Computed values

PET-MAD-S 1.6 (machine-learned potential) predicts that CuAlMo2Se8 in P2 (remark: without LO-TO splitting) has a highest-frequency Γ mode without LO–TO splitting of 325 cm⁻¹. Stillinger-Weber (force field) predicts that Cd4SSe2Te in Pm (+1% biaxial strain in the (001) plane) has a strain-induced change in total energy of 1.749 meV atom⁻¹ and a mean in-plane stress (negative in compression) of 0.986 GPa. GFN1-xTB (tight binding) gives ordered Sn0.1Si0.4Ge0.5 in Cm a bulk modulus B of 75 GPa. DFT-r2SCAN predicts that HfMoCSi in R3m has a volume per atom of 14.2 Å³ per atom. PET-MAD-S 1.6 (machine-learned potential) gives ordered Hf0.25Ti0.75Si0.5Ge0.5 in Pm a volume per atom of 16.0 Å³ per atom. MACE-MPA-0 (machine-learned potential) predicts that Co2PdSi6 in P-3m1 (remark: without LO-TO splitting) has a highest-frequency Γ mode without LO–TO splitting of 369 cm⁻¹. PET-OMat-S (machine-learned potential) gives SiO2 in R32 a volume per atom of 16.4 Å³ per atom. When SiO2 (P3221) is measured, the volume is 12.57 Å³/atom (diffraction). DFT-PBE gives Ce2ZnZrO6 in Fm-3m a ΔHf of -2.69 eV/atom. DFT (LDA) gives BaCdPb2 in Amm2 (remark: doubtful: it includes the strain energy of another functional's geometry) a ΔHf of -0.21 eV/atom. MACE-MPA-0 (machine-learned potential) gives ordered In0.75Ga0.25Sb0.25As0.75 in R3m (+1% biaxial strain in the (0001) plane) a strain-induced change in total energy of 1.844 meV atom⁻¹ and a mean in-plane stress (negative in compression) of 0.982 GPa. DFT-PBEsol predicts that ordered ZnSe0.5Te0.5 in P3m1 (+3% biaxial strain in the (0001) plane) has a strain-induced change in total energy of 14.24 meV atom⁻¹ and a mean in-plane stress (negative in compression) of 3.117 GPa. DFT-r2SCAN gives ordered Mg0.5Zn0.5O in Cm (+2.4% uniaxial strain along [010]) a harmonic average of the effective mass of holes over crystal directions of 1.053 m_e, a strain-induced change in total energy of 2.429 meV atom⁻¹ and a uniaxial normal stress (compression negative) of 2.754 GPa. DFT-PBEsol gives GaBPAs in P3m1 (-2.4% biaxial strain in the (0001) plane) a density of states N(E) averaged over approximately EF ± 0.2 eV of 0.174 states/eV per atom, a ⟨vF⟩ of 4.351 10⁵ m/s, a strain-induced change in total energy of 12.85 meV atom⁻¹ and a mean in-plane stress (negative in compression) of -5.185 GPa. PET-OMAD-S (machine-learned potential) gives cubic CaTiO3 in Pm-3m (at 8 GPa) a lowest optical-branch frequency at the BZ center (negative for an imaginary mode) of -108.3 cm⁻¹. SCAN gives HfSn2SiO8 in C2/m an average electron effective mass of 0.31 m_e. SevenNet-0 (machine-learned potential) predicts that Ti2NbVS8 in Pmmm (+1.5% shear strain between [010] and [100]) has a strain-induced change in total energy of 0.512 meV atom⁻¹ and a shearing stress (τ) of 0.557 GPa. DFT-PBEsol predicts that ScInGa2O6 in P-3m1 has a harmonic average of the effective mass of holes over crystal directions of 2.193 m_e, an isotropic shear modulus μ (Hill approximation) of 80.45 GPa, a Young's modulus E in the Hill approximation of 211.6 GPa, a C11 of 290.1 GPa and a C12 of 152.0 GPa. PBE+D3(BJ) predicts that HfPtS4 in P2/m (+1.6% biaxial strain in the (001) plane) has a maximum distance from S to its first-shell neighbors of 2.550 angstrom and a lattice strain perpendicular to the (001) planes of -0.720 %. optB88-vdW predicts that Ba2TiMoO6 in Fm-3m has a density of states N(E) averaged over approximately EF ± 0.2 eV of 0.355 states/eV per atom. DFT (LDA) gives rhombohedral Sb in R-3m (-2% biaxial strain in the (0001) plane) a lowest optical-branch frequency at the BZ center (negative for an imaginary mode) of 114.2 cm⁻¹. DFT (LDA) predicts that ordered Zr0.5Ti0.5O2 in P-4m2 has a calculated direct band gap of 2.443 eV. When Zr0.5Ti0.5O2 (alloy, Pbcn) is measured, the band gap is 3.65 eV (diffuse reflectance at room temperature). LDA+U gives MgCo7O8 in P3m1 (remark: not the ground state) a net spin moment of 1.31 μ_B/atom. DFT-PBEsol predicts that CSi3 in P3m1 has a density of states N(E) averaged over approximately EF ± 0.2 eV of 0.252 states/eV per atom and a ⟨vF⟩ of 5.785 10⁵ m/s. DFT-PBE gives Co2SbAsS2 in P21 (+0.8% biaxial strain in the (001) plane) an a of 5.762 angstrom, a lattice constant b of 5.766 angstrom, a unit-cell edge length c of 5.710 angstrom, a D_calc of 6.630 g/cc, a mean nearest-neighbor separation of 2.344 angstrom and a minimum distance from As to its nearest neighbors of 2.393 angstrom.